First-principles data

Task: estimate the r2SCAN meta-GGA result for CaGeO3 perovskite (No. 62).
Answer: bulk modulus 199 GPa
In experiments on it, the bulk modulus is 194.6 GPa (ultrasonic interferometry with synchrotron X-rays).

Task: estimate the r2SCAN meta-GGA result for Ti8GeBi2 (C2/m).
Answer: states at Fermi level with spin-orbit coupling 0.66 per eV per atom

Q: What does r2SCAN+U give for rhombohedral Sr3Cr(BO3)3 (No. 148)?
A: The bulk modulus is 101 GPa.

Q: What does r2SCAN+U give for CrSO4·3H2O (Cc)?
A: The volume is 9 Å³ per atom.
In the lab, CrSO4·3H2O (Cc) shows a volume of 9.34 Å³/atom (diffraction).

Task: estimate the r2SCAN meta-GGA result for La2Mn2Fe15 (R-3m).
Answer: energy of formation 0.1 eV per atom

Q: What does r2SCAN meta-GGA give for monoclinic potassium gallium chromium oxide (KGaCr2O8) (No. 12)?
A: The bulk over shear modulus is 1.57, the longitudinal sound speed is 4.45 km/s, the transverse sound speed is 2.61 km/s, the mean sound speed is 2.89 km/s, the Debye temperature is 351 K and the minimum lattice thermal conductivity is 0.89 W/(m K).

Task: estimate the r2SCAN meta-GGA result for fcc Nd (Fm-3m).
Answer: interband ε2 (0.5 eV) 33, interband ε2 (0.75 eV) 45, interband ε2 (1 eV) 48, interband ε2 (1.25 eV) 43, interband ε2 (1.5 eV) 27 and interband ε2 (2 eV) 17

Task: estimate the r2SCAN+U result for orthorhombic lithium cobalt oxide (Li11Co2O8) (No. 25).
Answer: mean Bader basin volume (Li) 3.0 Å³, mean Bader basin volume (Co) 11.0 Å³ and mean Bader basin volume (O) 17.4 Å³

Task: estimate the r2SCAN meta-GGA result for tetragonal Mn3Pd12Zn intermetallic (No. 123).
Answer: largest spin moment within a sphere 4.19 μB

Task: estimate the r2SCAN meta-GGA result for tetragonal Mg5Cu intermetallic (No. 123).
Answer: plasma frequency 7.18 eV, rms Fermi velocity 10.6 ×10⁵ m/s, resistivity times mean free path 10.6 ×10⁻¹⁶ Ω m², lowest plasma frequency 6.88 eV, highest plasma frequency 7.33 eV and resistivity times mean free path along best axis 9.98 ×10⁻¹⁶ Ω m²

Q: What does r2SCAN meta-GGA give for cubic calcium platinum oxide (Ca6PtO8) (No. 225)?
A: The mean Bader basin volume (Ca) is 11.7 Å³, the mean Bader basin volume (Pt) is 13.3 Å³ and the mean Bader basin volume (O) is 15.7 Å³.

Q: What does r2SCAN+rVV10 give for orthorhombic calcium indium arsenide (CaIn2As) (No. 38)?
A: The permittivity at 633 nm (ε1) is 2.2 and the permittivity at 633 nm (ε2) is 16.

Q: What does r2SCAN meta-GGA give for Mg2Rh3P (R-3m)?
A: The interband ε2 (3 eV) is 11 and the interband ε2 (5 eV) is 5.4.

Task: estimate the r2SCAN+SOC result for cubic potassium magnesium manganese oxide (KMg4Mn6O15) (No. 229).
Answer: spin magnetisation 0.86 T

Task: estimate the r2SCAN meta-GGA result for tetragonal LaTaSn intermetallic (No. 129).
Answer: electrons per atom (filled shells, La 5d) 2.2, band centre from the Fermi level (filled shells, La 5d) -1.60 eV, electrons per atom (filled shells, La 4f) 0.1, band centre from the Fermi level (filled shells, La 4f) -1.16 eV, electrons per atom (filled shells, Ta 5d) 4.0 and band centre from the Fermi level (filled shells, Ta 5d) -1.49 eV

Task: estimate the r2SCAN+U+rVV10 result for monoclinic yttrium iron fluoride (YFeF6) (No. 12).
Answer: distance to the next valence band of its spin 0.15 eV

Q: What does r2SCAN meta-GGA give for tetragonal YNiSiC (No. 129)?
A: The field gradient Vzz (Si) is -5.82 ×10²¹ V/m², the field gradient's asymmetry (Si) is 0.00, the field gradient Vzz (C) is -1.37 ×10²¹ V/m² and the field gradient's asymmetry (C) is 0.00.

Task: estimate the r2SCAN meta-GGA result for Lu3Tl5 (Cmcm).
Answer: absorption of a small sphere in water (400 to 700 nm) 15 μm²/μm³ and absorption of a small sphere in water (700 to 1350 nm) 3.6 μm²/μm³

Task: estimate the r2SCAN meta-GGA result for cubic zinc chromium selenide (ZnCr5Se8) (No. 216).
Answer: log moment slope with log volume 0.38 and hydrostatic bulk modulus 76.8 GPa

Q: What does r2SCAN meta-GGA give for rhombohedral CaPd4Zn2In intermetallic (No. 166)?
A: The energy of formation is -0.6 eV per atom.

Q: What does r2SCAN+rVV10 give for rhombohedral potassium lanthanum zirconium selenide (K3La3ZrSe8) (No. 166)?
A: The energy of formation is -2.0 eV per atom.

Q: What does r2SCAN+U give for BaTi3(BO3)4 (C2)?
A: The mean Bader charge (Ba) is 1.63 e, the mean Bader charge (Ti) is 2.24 e, the mean Bader charge (B) is 2.42 e and the mean Bader charge (O) is -1.50 e.

Task: estimate the r2SCAN+rVV10 result for Bi2Cu2ScO4S2 (I4/mmm).
Answer: permittivity at 633 nm (ε1) 7.3 and permittivity at 633 nm (ε2) 0.67

Q: What does r2SCAN+rVV10 give for triclinic silver gold fluoride (AgAu2F12) (No. 2)?
A: The hole density of states mass is 14 m_e, the effective density of valence states at 300 K is 1.3e+21 per cm³ and the distance to the next valence band of its spin is 0.13 eV.